Simulation summary

Crystal & Space group & Case & Functional & Remark & Result & lab value \\
\hline
hexagonal Y3CCl5 & P-62m & - & DFT-PBE & doubtful & directional harmonic mean hole mass ⟨1/m_h*⟩⁻¹ 0.403 m_0 & - \\
InAlSb2 & R3m & - & DFT-PBEsol & - & ΔE (vs. Cm phase) -94.10 meV per atom & - \\
rhombohedral Fe2BiScO6 & R3 & AFM, alternating (0001) planes & DFT-PBEsol & - & maximum local spin moment 3.698 Bohr magnetons & - \\
Sb2Te3 & R-3m & +1% biaxial strain in the (0001) plane & r2SCAN+D3(BJ) & - & calculated E_gap 0.22 eV & unstrained Sb2Te3 (R-3m): band gap = 0.3 eV (300 K) \\
tetragonal lithium tantalate & P4/mbm & - & PET-OMAD-S+D3(BJ) (machine-learned potential) & - & volume 11.1 Å3/atom & LiTaO3 (R3c): volume = 10.56 Å³/atom (diffraction) \\
tetragonal NbNO & I41md & at p = 8 GPa & GLLB-SC & - & directional harmonic mean hole mass ⟨1/m_h*⟩⁻¹ 0.646 m_0 & - \\
Sc3Ga2AlN6 & Cm & -0.8% biaxial strain in the (100) plane & DFT-PBE & - & average electron effective mass 0.33 m_0 & - \\
tetragonal lithium zinc nitride & P42/mmc & - & PET-MAD-S 1.6 (machine-learned potential) & - & volume 9.7 Å3/atom & LiZnN (F-43m): volume = 9.67 Å³/atom (diffraction) \\
rhombohedral AlZnScO4 & R3m & - & PET-OMat-S (machine-learned potential) & - & volume 11.1 Å3/atom & - \\
tetragonal zinc selenide & P4/nmm & - & PET-MAD-S 1.6+D3(BJ) (machine-learned potential) & without LO-TO splitting & maximum zone-center phonon frequency (no LO-TO splitting) 249 cm⁻¹ & ZnSe (zincblende, F-43m): highest zone-centre phonon = 207 cm⁻¹ (Raman scattering) \\
Ba2CaNb3O9 & Cmmm & +1% uniaxial strain along [100] & PET-OMAD-S (machine-learned potential) & - & volume 13.3 Å3/atom & - \\
orthorhombic ordered PtGe0.5Si0.5 & Pmc21 & +2% equibiaxial strain in (001), other strain components zero & DFT-PBEsol & - & density of states within about 0.2 eV of the Fermi energy 0.278 states/eV per atom & - \\
tetragonal In3As2Sb & I-4m2 & - & DFT-PBEsol & - & ΔH_f -0.15 eV atom⁻¹ & - \\
orthorhombic Zr4Hf3N7 & Immm & - & DFT-PBE & - & volume 11.9 Å3/atom & - \\
D022 tantalum trialuminide & - & - & PBE+SOC & - & density of states within about 0.2 eV of the Fermi energy 0.150 states/eV per atom; avg. Fermi velocity v_F 3.295 10⁵ m/s & - \\
orthorhombic ordered Ga0.5Al0.5N & Pmn21 & at p = 2 GPa & DFT-PBE & - & calculated min. direct gap 2.721 eV & - \\